GGA-PBEsol gives GeN2Zn in R-3m, #166 (+1.2% biaxial strain in the (0001) plane) a longitudinal sound velocity vl (polycrystalline) of 6.709 km/s, a shear sound speed (polycrystalline) of 3.595 km/s and a Debye temperature ΘD from the average sound velocity of 561.2 K.
MACE-MPA-0 (machine-learned potential) gives Cu in Fm-3m (-1.6% biaxial strain in the (001) plane) an atomic volume of 11.9 Å3/atom. When unstrained Cu (Fm-3m) is measured, the volume is 11.81 Å³/atom (diffraction).
GLLB-SC predicts that ordered Mg0.5Hg0.5S in P-4m2, #115 has a calculated minimum direct band gap of 2.435 eV.
GGA-PBE gives SiSr in Cmcm, #63 a heat of formation of -0.47 eV/atom. Experimentally, it has a formation enthalpy of -103.4 kJ/mol (powder, 298 K, Knudsen effusion mass spectrometry and weight loss).